DFT results

At the r2SCAN+rVV10 level, VSbO5 (space group C2/c) shows a magnetization M of 0.00 μ_B/atom.
According to Boltzmann equation in r2SCAN, rhombohedral Al4C3 (space group R-3m) has a fraction of the phonon thermal conductivity carried by interband tunneling at room temperature (r2SCAN BTE) of 1.20 %, a lattice thermal conductivity anisotropy ratio κ_max/κ_min at room temperature (BTE, r2SCAN) of 1.01, a minimum principal component of κ_ph(300 K) from the BTE at the r²SCAN level of 28.22 W m⁻¹ K⁻¹, a mode-averaged phonon linewidth normalized by frequency at room temperature with the r2SCAN meta-GGA of 1.2 % and a r2SCAN BTE lattice thermal conductivity at room temperature, averaged over x, y and z of 28.42 W m⁻¹ K⁻¹.
According to r2SCAN, the holmium tantalum oxide Ho6TaO12 (space group #148) (remark: 4f moments left out) has a largest atomic magnetic moment of 0.40 Bohr magnetons.
According to Boltzmann equation in r2SCAN, Si1 Te4 Zn2 (space group #82) (temperature: 300) has a r2SCAN BTE lattice thermal conductivity at room temperature, averaged over x, y and z of 5.33 W m⁻¹ K⁻¹, a minimum principal component of κ_ph(300 K) from the BTE at the r²SCAN level of 4.20 W m⁻¹ K⁻¹, a lattice thermal conductivity anisotropy ratio κ_max/κ_min at room temperature (BTE, r2SCAN) of 1.40, a mean phonon Γ/ω at room temperature (r2SCAN BTE) of 0.80 % and a fraction of the phonon thermal conductivity carried by interband tunneling at room temperature (r2SCAN BTE) of 1.00 %.
According to r2SCAN, Tl2PbO4 (space group Pnma) has a cell volume per atom of 14.9 A^3/atom.
At the r2SCAN level, the titanium germanide Ti2Ge (space group #189) shows a bulk elastic modulus of 141 GPa.
At the r2SCAN level, wurtz-stannite Li2CdSnS4 shows an electronic dielectric constant of 4.58, a lowest optical phonon frequency at Γ of 43 cm^-1, a highest phonon frequency at Γ with the non-analytical term correction of 419 cm^-1 and a mean polar phonon frequency of 164 cm^-1.
At the isotropic Eliashberg theory in r2SCAN level, Ba3 Cl1 O2 (space group #164) shows an isotropic Migdal–Eliashberg critical temperature of 0.9 K.
According to r2SCAN, Ag2 S4 Si1 Sr1 (space group #23) has a ΔE_f of -1.02 eV/atom.
At the HSE06 level, β-gallium oxide (space group #12) shows a calculated band gap of 4.18 eV. In experiments on it, the band gap is 4.7 eV (approximate value).
At the r2SCAN+rVV10 level, Ge1 Sb1 Ti1 (space group #129) shows a calculated density of 7.20 g/cm^3, an E_compound − E_competing phases of -23 meV atom⁻¹, a cohesion energy of 4.41 eV/atom and a D(E_F) of 0.40 per eV per atom.
According to HSE06, As4 Ba4 Si1 (space group #218) has a calculated lowest direct bandgap of 1.61 eV and a calculated SOC-corrected band gap of 1.52 eV.
According to r2SCAN, with independent particles, intermetallic Mg4PdGa2 (space group #65) has an imaginary refractive index k of the film at 365 nm of 2.96 and a film n at 365 nm of 1.53.
At the r2SCAN level, the nickel vanadium oxide Ni2V4O9 (space group #9) shows a largest atomic magnetic moment of 1.55 Bohr magnetons, a magnetization of 0.16 T and a magnetic energy difference ΔE = E_other − E_FM (lowest-energy other order) of -42 meV per magnetic atom.
At the r2SCAN+rVV10 level, the (1 1 1) surface plane of orthorhombic nickel germanide (space group #62) (nonmagnetic calculation) shows a specific surface energy of 1.70 J/m2.
At the r2SCAN+rVV10 level, the (102) surface of CdSiP2 (space group I-42d) shows a specific surface energy of 0.97 J/m2.
According to r2SCAN, the (1 1 1) surface plane of G-phase Ti6Co7Al16 has a specific surface energy of 1.99 J/m2.
According to r2SCAN, the (1 0 -1) surface plane of LiV3O8 (lithium trivanadate) (space group #11) has a specific surface energy of 0.25 J/m2.
According to HSE06, ordered Ba0.5Ca0.5TiO3 (space group #123) has a cell volume per atom of 12.0 A^3/atom.
According to r2SCAN, the lutetium gallium oxide LuGaO3 (space group #185) has an electronic part of the relative permittivity at the r²SCAN level of 3.96.
At the HSE06+D3 level, the calcium bismuth oxide CaBi2O4 (space group #12) shows a calculated lowest direct bandgap of 3.27 eV, a calculated density of 7.55 g/cm^3 and an E_compound − E_competing phases of 31 meV atom⁻¹.
According to r2SCAN+rVV10, the palladium lead sulfide Pd3Pb2S2 (space group #199) has a plasma frequency ω_p along a of 1.85 eV, an ω_p (E ∥ b) of 1.85 eV, a ħω_p,c of 1.85 eV and an intraband plasma frequency maximised over crystal directions of 1.85 eV.
At the r2SCAN level, ordered ZnTe0.8S0.2 (space group #82) (temperature: 300) shows a lattice thermal conductivity along [001] at room temperature obtained by solving the BTE with r2SCAN force constants of 9.40 W m⁻¹ K⁻¹.
At the HSE06+D3 level, hexagonal gallium telluride shows a calculated lowest direct bandgap of 1.46 eV, a calculated density of 5.69 g/cm^3 and an E_compound − E_competing phases of 7 meV atom⁻¹. In experiments on GaTe (P63/mmc), the smallest direct gap is 1.45 eV (film, optical transmission). In experiments on GaTe (monoclinic, C2/m), the density is 5.44 g/cm³.
At the r2SCAN level, Ag2 Hg1 S3 Sn1 Te1 (space group #1) shows a bulk elastic modulus of 48 GPa.
According to r2SCAN, the yttrium rhodium silicide YRh3Si2 (space group #74) has a calculated density of 7.99 g/cm^3, an E_compound − E_competing phases of -37 meV atom⁻¹, a cohesion energy of 6.09 eV/atom and a D(E_F) of 0.16 per eV per atom.
According to r2SCAN+U, MgFe(CO3)2 (space group R-3) has a ΔE_f of -1.96 eV/atom.
At the r2SCAN+rVV10 level, the (1 0 -1) surface plane of Ba2 Ge1 Se2 Te2 (space group #11) shows a specific surface energy of 0.35 J/m2.
According to HSE06 with spin-orbit coupling where it matters, at 300 K, the potassium zinc sulfide K2Zn3S4 (space group #72) has an electron density-of-states effective mass (HSE06) of 0.27 m_e.
At the r2SCAN+U level, the lanthanum manganese titanium oxide La2MnTiO6 (space group #14) shows a ΔE_f of -3.39 eV/atom.
At the r2SCAN level, the gadolinium silicide Gd4Si3 (space group #220) shows a shear elastic modulus of 44 GPa and a Young modulus of 109 GPa.
At the PBEsol, with HSE06's band energies level, Be2GeSiP4 (space group I-4) shows a relative contribution of acoustic phonons to the resistivity for conduction electrons, to the nearest 5 per cent of 5 %, an electron transport relaxation time τ_e of 190 fs, an electron mobility along the highest-mobility axis (full matrix elements) of 950 cm²/Vs, a magnitude of the Seebeck coefficient at an electron concentration of 10¹⁸ cm⁻³ in that model of 310 μV/K, an electron density-of-states effective mass (HSE06) of 0.35 m_e and a basal-plane electron mobility (tetragonal, trigonal or hexagonal crystal) of 940 cm²/Vs.